According to SCAN, Si13C in Imm2 (remark: doubtful: the gap is so narrow that the bands may be crossed or inverted) has a calculated smallest direct gap of 0.091 eV. According to GW (G0W0 from LDA), PbSrTeO6 in P312 has a calculated smallest direct gap of 3.680 eV. According to GW (G0W0 from PBE), InScO3 in R-3 has a calculated smallest direct gap of 4.547 eV. At the r2SCAN meta-GGA level, CdPbSSe in Cm (constrained to the PbHgSSe lattice) shows a calculated smallest direct gap of 1.542 eV. According to HSEsol, SrIn2O4 in Ama2 (+1.5% biaxial strain in the (001) plane, other dimensions held) has a calculated smallest direct gap of 2.720 eV. Experiment gives unstrained SrIn2O4 (orthorhombic, Pnma) a band gap of 3.8 eV (powder, UV-vis diffuse reflectance). At the DFT (PBEsol) level, Sr2AlNbO6 in C2/m (on the lattice of Sr2TiNbO6) shows a calculated smallest direct gap of 2.988 eV. At the HSE06+D3 level, AuCl3 in P21/c shows a calculated smallest direct gap of 2.706 eV. At the DSH level, ZrYNO2 in I212121 shows a calculated smallest direct gap of 4.525 eV. According to SCAN, dimorphite (As4S3) in Pnma (+1% biaxial strain in the (001) plane, other dimensions held) has a calculated smallest direct gap of 2.359 eV. According to DD-RSH-CAM, C8H5FN4 in P-1 (at p = 3 GPa) has a calculated smallest direct gap of 5.021 eV. According to r²SCANh+SOC, RbIBr2 in R-3m has a calculated smallest direct gap of 2.932 eV. At the HISS level, AuScTe2 in R-3m (constrained to the ScInTe2 lattice) (remark: doubtful) shows a calculated smallest direct gap of 1.135 eV. According to SOGGA11-X, SnSrP2O8 in C2/m has a calculated smallest direct gap of 8.093 eV. At the HSE06 hybrid DFT level, an ultrathin sheet of ordered GeSe0.5Te0.5 shows a calculated smallest direct gap of 1.017 eV and a hole mass (harmonic mean over directions) of 0.108 m_e. According to HSE06 hybrid DFT, BSiAsN4 in R3 (on the lattice of BSiPN4) has a calculated smallest direct gap of 6.322 eV. According to PBEsol+D3, H8NC3Cl in P21/c has a calculated smallest direct gap of 5.971 eV. According to HSE06 hybrid DFT, TiCaF6 in R-3m has a calculated smallest direct gap of 6.681 eV. At the DD-RSH-CAM level, SrCaMg4O6 in C2/m (+1.5% biaxial strain in the (001) plane) shows a calculated smallest direct gap of 6.395 eV. According to CAM-B3LYP, GaAlAg2S4 in I-42m has a calculated smallest direct gap of 5.012 eV. At the HSE06 hybrid DFT level, Mg2SnCdSe4 in C2/m shows a calculated smallest direct gap of 2.143 eV. At the DFT (PBEsol) level, RhAgGeS4 in Imma shows a calculated smallest direct gap of 0.798 eV. At the MGGAC level, Al4CO4 in Cmc21 shows a calculated smallest direct gap of 4.868 eV. According to DFT (PBEsol), Pb4CdS4Se in R3m (+2.25% strain applied along the [11-20] axis) has a calculated smallest direct gap of 0.342 eV. According to HSE06 hybrid DFT, CuNaRbP in P21/m has a calculated smallest direct gap of 1.965 eV and a hole mass (harmonic mean over directions) of 1.337 m_e.